DFT results

At the DFT (r2SCAN) level, TiNb₄In (space group Cmmm) shows an elongation of the equilibrium shape of 1.04, a flatness of the equilibrium shape of 1.135, a share of the equilibrium shape on its main form of face of 35 %, a mean surface energy of the equilibrium shape of 2.05 J/m², a formation energy of a 5 nm particle of 0.199 eV per atom and a sphericity of the equilibrium shape of 0.95. At the DFT (r2SCAN) level, NaSrSnNbO₆ (space group F-43m) shows a formation energy of -2.59 eV per atom. At the HSE06 with spin-orbit coupling where it matters, at 300 K level, RuSbS (space group P21/c) shows a density-of-states mass of the holes in HSE06 of 1.06 mₑ. At the hybrid DFT (HSE06) level, Ca6SiO8 (space group Fm-3m) shows a volume of 13.5 Å³ per atom. At the DFT (r2SCAN) level, the TaSiAs (001) surface (space group P4/nmm) shows an adsorption energy of whole CO2 in r2SCAN of -0.10 eV. At the DFT (r2SCAN) level, Gd₂Ru₂In (space group P4/mbm) shows a largest atomic moment of 7.11 μB, a magnetisation of 1.52 T, a size of the spin polarisation at Fermi level of 49 % and a lead of parallel spins over the best other order of 13 meV per magnetic atom. At the DFT (r2SCAN) level, Sr₂Al₆O₁₁ (space group Pnnm) shows a depth of the self-trapped hole's level of 2.74 eV and a hole self-trapping energy of 1.217 eV. According to DFT (r2SCAN), the LiMgVO₄ (010) surface (space group Cmcm) has an ionization energy of 8.01 eV. At the hybrid DFT (HSE06) level, LaBN₂ (space group P-1) shows a formation energy of -1.45 eV per atom. According to DFT (r2SCAN), the Ho₂PSe (102) surface (space group Pmmn) has a work function of 2.78 eV. According to r²SCAN+rVV10, LiNbO3-type ZnSnO₃ (space group R3c) has a volume of 11.2 Å³ per atom. According to r²SCAN+D4, Pa2CCl2 (space group R-3m) has a shear modulus of 21 GPa and a Young's modulus of 54 GPa. According to r²SCAN+U+rVV10, the CuMn₂O₅ (310) surface (space group C2/c) has a surface energy of 1.47 J/m². According to DFT (r2SCAN), LuTaN₂ (space group P6₃/mmc) has a density of 13.74 g/cm³, an energy above competing phases of -4 meV/atom and a cohesive energy of 7.14 eV/atom. According to DFT (r2SCAN), orthorhombic PtSi has a volume of 15.1 Å³ per atom. Experimentally, it has a volume of 14.95 Å³/atom (diffraction). According to DFT (r2SCAN), the FeCo₆In₃ (10-2) surface (space group P2₁/m) has a surface energy of 1.35 J/m².